DFT results

crystal & symmetry & case & functional & remark & result & experiment \\
\hline
stannic sulfide (SnS₂) & I4̄2d & (110)-oriented surface, thickness t = 8.1 Å & HSE06 & - & surface energy 0.56 J/m2 & - \\
BaAuSn₃ & I4mm & - & r2SCAN & - & average DOS within approximately ±0.4 eV of the Fermi level 0.286 states/eV per atom & - \\
Ba2Pt3Ga & Pmm2 & neutral Ba interstitial, 24-atom cell, from the pure elements & PBEsol & - & formation energy E_f 1.26 eV & - \\
Pd₅Se(010) & C2/m & thickness t = 10.8 Å & LDA & - & average DOS within approximately ±0.2 eV of the Fermi level 0.920 states/eV per atom & - \\
Ca2Cu3ZnGe4 & P-4m2 & neutral Cu vacancy (4-fold site), 30-atom cell & r²SCAN+SOC & - & average DOS within approximately ±0.4 eV of the Fermi level 0.332 states/eV per atom & - \\
Zr2Ta2Rh & I4/mmm & (110) surface, 7.0 Å film & r2SCAN & - & surface energy 2.14 J/m2 & - \\
MgCd₃SSe₃(010) & Cm & thickness t = 6.4 Å & PBEsol+D3(BJ) & doubtful: it includes the strain energy of another functional's geometry & surface energy 0.65 J/m2 & - \\
Mo3VTe8 & P-6m2 & neutral V-on-Te antisite (site 1 of 4), 36-atom cell & r2SCAN & - & M_tot per cell 4 μ_B; largest local magnetic moment (spin contribution) 1.514 μ_B & - \\
strontium nitride hydride (Sr₂NH) & R3̄m & - & HSE06 & - & calculated widest DOS gap near the Fermi level EF 2.764 eV; calculated gap between the highest occupied and lowest unoccupied levels 2.764 eV & - \\
Y₄O & Pm3̄m & - & r2SCAN & - & average DOS within approximately ±0.4 eV of the Fermi level 1.159 states/eV per atom & - \\
Y2Ir3Ga & P63/mmc & - & HSE06 & - & calculated band gap 0.00 eV & - \\
FePd4Co3Pt & Cm & - & r2SCAN & - & magnetization M 1.24 Bohr magnetons per atom & - \\
triclinic iridium ditelluride(001) & - & thickness t = 8.5 Å & PBEsol & - & work function φ 4.87 eV & IrTe2 (P-3m1): work function 5.3 eV (single crystal, (001) face, 298 K, photoemission secondary-electron edge) \\
L12 TiIr₃(111) & Pm3̄m & thickness t = 8.9 Å & r²SCAN+rVV10 & - & calculated band gap 0.00 eV & - \\
ZnInGeAs₃(010) & Cm & thickness t = 8.2 Å & r²SCAN+D3(BJ)-ATM & - & E_vac − E_CBM 4.42 eV & - \\
gadolinium chromate(V) (GdCrO₄) & I4₁/amd & (110)-oriented surface, thickness t = 7.6 Å & PBEsol & - & magnetization M 1.33 Bohr magnetons per atom & - \\
ZrCuGe & Pnma & - & r2SCAN & - & average DOS within approximately ±0.4 eV of the Fermi level 0.411 states/eV per atom & - \\
AuCu4 & I4/mmm & (110) surface, 3.8 Å film & OFR2 & - & work function φ 4.87 eV & - \\
InGaAs₂(112̄0) & R3̄m & thickness t = 5.8 Å & HSE06 & - & work function φ 4.37 eV & - \\
ZrNb₂Al₄ & I4/mmm & - & PBEsol+DMFT & - & long-time d-shell moment in the paramagnet (maximum over sites) 0.085 μ_B; instantaneous d-shell moment (maximum over sites) 1.750 μ_B; quasi-particle mass in units of the bare band mass 1.060 & - \\
Ag₂CdSiS₂Se₂(110) & Fmm2 & thickness t = 8.5 Å & PBEsol & - & calculated direct band gap 0.702 eV & - \\
La₂IrRhB₂N₂(001) & P4̄m2 & thickness t = 7.5 Å & optB88-vdW & - & work function φ 2.36 eV & - \\
MnCoO₄(110) & Imma & thickness t = 6.0 Å & r²SCAN+rVV10 & - & ionization energy 6.73 eV & - \\
TaWO₄(100) & Pmn2₁ & thickness t = 8.3 Å & r2SCAN & - & mean NN distance 1.923 Å; geometric slab thickness excluding atomic radii 7.295 Å; shortest interatomic distance d_min 1.835 Å & - \\